Simulation summary

zinc-blende CdSe (F-43m) | PBEsol | atomic volume: 28.0 Å³ per atom; vs observed: CdSe (P63mc): volume 28.05 Å³/atom (diffraction)
AuCd-type MoIr | PBE | atomic volume: 15.0 Å³ per atom; vs observed: volume 14.64 Å³/atom (diffraction)
matlockite-type BaFCl (P4/nmm) | WC | atomic volume: 22.8 Å³ per atom; vs observed: volume 23.56 Å³/atom (diffraction)
MoSeTe (P63mc) | LDA | atomic volume: 21.4 Å³ per atom
SrAu2O4 (I41/a) | PBE+D3 | atomic volume: 14.5 Å³ per atom; vs observed: volume 13.88 Å³/atom (diffraction)
CdHgZnS3 (P3m1) | PBE | atomic volume: 24.3 Å³ per atom
CuSnO2 (P4mm) | PBE+D3(BJ) | atomic volume: 15.2 Å³ per atom
WCu (Cmme) | LDA | atomic volume: 13.4 Å³ per atom
SiO2 (P6222) | r2SCAN | atomic volume: 13.7 Å³ per atom; vs observed: volume 13.23 Å³/atom (diffraction)
RuNiAl2 (P4/mmm) | PET-OMat-S (machine-learned potential) | atomic volume: 12.9 Å³ per atom
TlInZr2O6 (Amm2) | PBEsol | atomic volume: 19.9 Å³ per atom
tetragonal SrHfO3 | r2SCAN | atomic volume: 13.7 Å³ per atom
In3P2As (I-4m2) | PBEsol | atomic volume: 26.2 Å³ per atom
Ge5C3 (P-43m) | PBEsol | atomic volume: 14.3 Å³ per atom
CaCu5-type YCo5 | MACE-MPA-0 (machine-learned potential) | atomic volume: 13.8 Å³ per atom; vs observed: volume 14.02 Å³/atom (diffraction)
herzenbergite (SnS) | MACE-MPA-0 (machine-learned potential) | atomic volume: 26.1 Å³ per atom; vs observed: volume 24.19 Å³/atom (diffraction)
GeSc2Te4 (I-4m2) | PET-OMat-S (machine-learned potential) | atomic volume: 29.5 Å³ per atom
InGaAl2O6 (Cm) | PBEsol | atomic volume: 10.8 Å³ per atom
Mn3Ir (P63/mmc) | PBE | atomic volume: 11.7 Å³ per atom
bcc Au | PBE | atomic volume: 18.0 Å³ per atom; vs observed: Au (Fm-3m): volume 16.88 Å³/atom (293 K, diffraction)
WHfO4 (P-421m) | PET-OMat-S (machine-learned potential) (remark: doubtful: it relaxed to a cell whose proportions differ from the given one's by over 8%) | atomic volume: 12.6 Å³ per atom
VCoSi (F-43m) | r2SCAN | atomic volume: 13.0 Å³ per atom; vs observed: VCoSi (Pnma): volume 12.23 Å³/atom (293 K, diffraction)
K2AgNbS4 (Fddd) | SevenNet-l3i5 (machine-learned potential) | atomic volume: 29.2 Å³ per atom; vs observed: volume 27.62 Å³/atom (diffraction)
BaCaTi2O6 (P4/mmm) | PBEsol | atomic volume: 12.0 Å³ per atom